DFT results

## InPt₂Sc (No. 123)
r2SCAN results
theoretical band-gap energy: 0.00 eV

## Ag₄Nb (No. 87), -3% equibiaxial strain in (001)
HSE06 results
theoretical band-gap energy: 0.00 eV

## CuAu₅ (No. 164)
LDA (VWN) results
theoretical band-gap energy: 0.00 eV

## Ga₅PAs₄ (No. 119), with the lattice vectors of In₅PAs₄
r²SCANh results
remark: doubtful: the k-mesh, or the interpolation on it, may be too coarse
theoretical band-gap energy: 0.22 eV
lab value: unstrained GaP0.2As0.8 (alloy, F-43m): band gap = 1.65 eV (300 K, direct, electroreflectance)

## SbAsN₂O₂ (No. 1)
vdW-DF-cx results
theoretical band-gap energy: 1.42 eV

## Zr3S2Te4 (P3m1)
vdW-DF3-opt2 results
theoretical band-gap energy: 0.00 eV

## SiGe₃S₄Se₄ (No. 44)
SCAN results
theoretical band-gap energy: 1.44 eV

## Ba2PtO4 (Pbam)
optB86b-vdW results
theoretical band-gap energy: 0.60 eV

## AlScN₂ (No. 115), +2% equibiaxial strain in (001), other strain components zero
evGW0@r²SCAN results
theoretical band-gap energy: 3.54 eV

## SbGa3P3As (R3m)
HSE06 results
theoretical band-gap energy: 0.00 eV

## MgTe (F-43m), +2.4% biaxial strain in the (001) plane, other dimensions held
HSE06 results
theoretical band-gap energy: 2.99 eV
lab value: unstrained MgTe (zincblende, F-43m): band gap = 3.4 eV (direct, low temperature)

## RhAuSe₂ (No. 166)
HSE06 results
theoretical band-gap energy: 0.91 eV

## NbZr₃Hf₂N₆ (No. 189)
SCAN results
theoretical band-gap energy: 0.00 eV

## AcLa₂Na₃Te₆ (No. 12)
HSE06 results
theoretical band-gap energy: 2.17 eV

## Zn₂SeTe (No. 160)
HSE06 results
theoretical band-gap energy: 1.53 eV
lab value: ZnSe0.5Te0.5 (alloy, F-43m): band gap = 2.12 eV

## NaZnAs (P4/nmm)
RS-DDH results
theoretical band-gap energy: 0.98 eV

## Ge4S2SeTe (Cm)
HSE06 results
theoretical band-gap energy: 0.62 eV

## MgNiO2 (I41/amd), +2% biaxial strain in the (001) plane
r2SCAN results
remark: not the ground state
theoretical band-gap energy: 1.33 eV

## ditungsten nitride (W₂N) (No. 194), +1.6% equibiaxial strain in (0001)
WC results
theoretical band-gap energy: 0.00 eV

## Si₇C (No. 121), pressurized to 5 GPa
sX-LDA results
theoretical band-gap energy: 0.59 eV

## AlGa₃P₂N₂ (No. 6)
PBE0-1/3 results
theoretical band-gap energy: 2.28 eV

## Ru₂Si (No. 225)
HSE06 results
theoretical band-gap energy: 0.00 eV

## zirconium diselenide (ZrSe₂) (No. 166), pressurized to 4 GPa
LDA results
theoretical band-gap energy: 0.00 eV
lab value: ZrSe2 (P-3m1) at ambient pressure: optical gap = 1.2 eV (nominal composition, actually Se-deficient, optical measurements)

## Ba5P4 (Cmce), +1.5% biaxial strain in the (001) plane
HSE06 results
theoretical band-gap energy: 1.60 eV

## AlInP₂ (No. 115)
DD-r²SCANH results
theoretical band-gap energy: 2.34 eV
lab value: Al0.5In0.5P (alloy, F-43m): smallest direct gap = 2.69 eV (film, 5 K)

## As4Te3 (R-3m)
HSE06 results
theoretical band-gap energy: 0.00 eV

## AgRhCa (No. 74)
WC results
theoretical band-gap energy: 0.00 eV

## Pb₃Mg₂S₅ (No. 166), ε_[11̄00] = -2%, uniaxial
SCAN+rVV10 results
theoretical band-gap energy: 0.29 eV

## AuAgTa₁₀ (No. 12)
HSE06 results
theoretical band-gap energy: 0.00 eV

## zinc-blende GaSb (F-43m)
LDA results
remark: doubtful: the gap is so narrow that the bands may be crossed or inverted
theoretical band-gap energy: 0.13 eV
lab value: band gap = 0.72 eV (sphalerite, at Γ)

## IrCrTa₂ (No. 123), pressurized to 4 GPa
HSEsol results
theoretical band-gap energy: 0.00 eV

## AuCdSr₂ (No. 38), with the lattice vectors of Sr₂MgAu
LDA+SOC results
theoretical band-gap energy: 0.00 eV